Calculated properties

- monoclinic Ba₂GeSe₄ (P2₁/m, no. 11): PET-OMAD-S (machine-learned potential) cell volume per atom 30.1 Å³/atom; vs measured: volume 30.72 Å³/atom (diffraction)